Simulation summary

| Compound | Space group | System | Method | Remark | Result | lab value |
|---|---|---|---|---|---|---|
| KBiS2 | R-3m | - | HSE06@PBE | - | calculated band gap 2.09 eV | band gap = 1.55 eV (powder, diffuse reflectance) |
| CaV₄O₇ | C2/c | - | PBE+U | - | max. atomic spin moment ms 1.950 Bohr magnetons | - |
| HfSiO₄ | P6₃mc | - | LDA+U | - | volume 22.5 Å³/atom | HfSiO4 (I41/amd): volume = 10.73 Å³/atom (diffraction) |
| CdHgSe2 | P-4m2 | on the lattice of CdHgS2 | PBE+D3 | - | lowest optical-branch frequency at the BZ center (negative for an imaginary mode) -47.28 cm-1 | - |
| TaNbCN | Cm | +2.4% [100] uniaxial strain | GGA-PBE | - | maximum distance from Nb to its first-shell neighbors 2.324 Å; strain averaged over the two transverse directions -0.633 % | - |
| B₆N₃AsP₂ | P31m | - | LDA | - | formation energy per atom -0.30 eV atom⁻¹ | - |
| cubic HgTe | F4̄3m | - | SCAN | - | volume 34.0 Å³/atom | volume = 33.70 Å³/atom (diffraction) |
| HfSnSi₂O₈ | I4̄m2 | - | SevenNet-0+D3(BJ) (machine-learned potential) | - | formation energy per atom -2.75 eV atom⁻¹ | - |
| ZrNbCrN₃ | Imm2 | - | GGA-PBEsol | - | cell parameter a 3.074 Å; cell parameter along the b axis 4.397 Å; c lattice constant 9.183 Å; ρ_calc 7.441 g/cm³; mean nearest-neighbour distance 2.119 Å; shortest Nb nearest-neighbour distance 2.133 Å | - |
| ZnHg3Se4 | P-43m | - | GGA-PBEsol | - | volume 27.1 Å³/atom | - |
| Ag₂Cu₇Sn₂Bi | P3m1 | - | GGA-PBE | - | formation energy per atom 0.13 eV atom⁻¹ | - |
| In₂Ge₂O₅ | P3̄m1 | - | rev-vdW-DF2 | - | calculated Eg^dir 0.430 eV | - |
| SnGeSiN4 | Pm | +5.4% shear strain between [010] and [001] | GGA-PBE | - | electron band mass 0.26 m_0 | - |
| ordered MoS₀.₅Se₁.₅ | - | sheet, biaxial in-plane strain ε = -1.6% | HSE06@PBE | - | calculated band gap 2.06 eV | - |
| MnSe2 | Fd-3m | - | GGA-PBE | - | volume 21.6 Å³/atom | MnSe2 (Pa-3): volume = 22.02 Å³/atom (diffraction) |
| LiFeS₂ | C2/m | - | vdW-DF-cx | not the ground state; doubtful | density of states N(E) averaged over approximately EF ± 0.4 eV 0.737 states/eV per atom | - |
| Y3AlO6 | Cm | +2.4% biaxial strain in the (001) plane | PET-OMAD-S (machine-learned potential) | - | E(ε) − E(0) 6.113 meV/atom; half-trace of the in-plane stress tensor (compression negative) 2.322 GPa | - |
| Ba₃Ti₂O₇ | Fmm2 | - | r²SCAN | doubtful | directional harmonic mean hole mass ⟨1/mh*⟩⁻¹ 1.478 m_0 | - |
| PtCu | Pm3̄m | at p = 12 GPa | GGA-PBE | - | density of states N(E) averaged over approximately EF ± 0.2 eV 1.030 states/eV per atom; ⟨vF⟩ 3.192 10⁵ m/s | - |
| AcI3 | P63/m | - | r²SCAN | doubtful | directional harmonic mean hole mass ⟨1/mh*⟩⁻¹ 0.765 m_0 | - |
| ScInN2 | R-3m | +3% uniaxial strain along [0001], other dimensions held | r²SCAN | - | lowest optical-branch frequency at the BZ center (negative for an imaginary mode) 119.8 cm-1; relative permittivity εr (electronic contribution, averaged over directions) 8.316; static refractive index n(0) averaged over directions 2.884 | - |
| InGa₂Al₃N₆ | P3m1 | -2.4% (101̄0) biaxial strain, out-of-plane dimension fixed | PBE0 | - | calculated band gap 3.29 eV | - |
| MoCoAl10 | R-3 | - | EAM (force field) | doubtful: it relaxed to a cell whose proportions differ from the given one's by over 8% | lowest optical-branch frequency at the BZ center (negative for an imaginary mode) 64.36 cm-1 | - |
| KNaLi2Se2 | P4mm | - | PET-OMat-S (machine-learned potential) | without LO-TO splitting | ω_max(Γ) 372 cm-1 | - |